Na2Ba2B10O17(OH)2 (C2): theory against experiment

Volume. Calculations give 10.18 Å³/atom with r2SCAN meta-GGA. In the lab it is 10.20 Å³/atom (diffraction).